Calculated properties

Within OFR2, orthorhombic SbSBr (Pnma) is found to have a calculated minimum direct band gap of 1.89 eV. As measured, it has a band gap of 2.2 eV (single crystal, photoconductivity spectrum).
1T-TiS2 was studied in vdW-DF3-opt2, where its volume per atom equals 18.6 Å^3/atom. In the lab, it shows a volume of 19.14 Å³/atom (diffraction).
Within r²SCAN, harmonic, Aurivillius-phase SrBi2Nb2O9 (Cmc2_1) (remark: without LO-TO splitting) is found to have a highest phonon wavenumber at q = 0 (without LO–TO splitting) of 885 1/cm.
trirutile CoTa2O6 was studied in r²SCAN+U, where its volume per atom equals 11.5 Å^3/atom. As measured, CoTa2O6 (P42/mnm) has a volume of 11.43 Å³/atom (diffraction).
Within r²SCAN0, matlockite-type SrClF is found to have a calculated bandgap energy of 8.45 eV.
Within RPA, Heusler Ni2HfAl (Fm-3m) (geometry: r2SCAN) is found to have a cohesive energy of 5.11 eV atom⁻¹.
Within MS2, orthorhombic WTe2 (Pmn2_1) (remark: the same as without the splitting, since it is a metal in MS2) is found to have an ω_max(Γ) with LO-TO splitting of 245 1/cm.
ErFeO3 orthoferrite was studied in B3LYP (remark: in its own antiferromagnetic order; 4f moments left out), where its magnetic moment per atom equals 0.00 μB/atom.
Within r²SCAN, monoclinic Na2B8O13 (P2_1/c) is found to have a calculated minimum direct band gap of 6.20 eV.
L12 YPt3 (Pm-3m) was studied in vdW-DF2, where its lattice constant a equals 4.263 Å. Measurements on it find a = 4.075 Å (ordered Cu3Au type).
AlB2-type TaB2 (P6/mmm) was studied in r²SCANh, where its lattice constant a equals 3.092 Å and its c-axis lattice parameter equals 3.284 Å. Measurements on TaB2 (P6/mmm) find a = 3.098 Å (hexagonal).
Within LDA, Li2GeO3 (Cmc21) (remark: the highest of several in any direction) is found to have a Γ-point LO phonon wavenumber of 899 1/cm.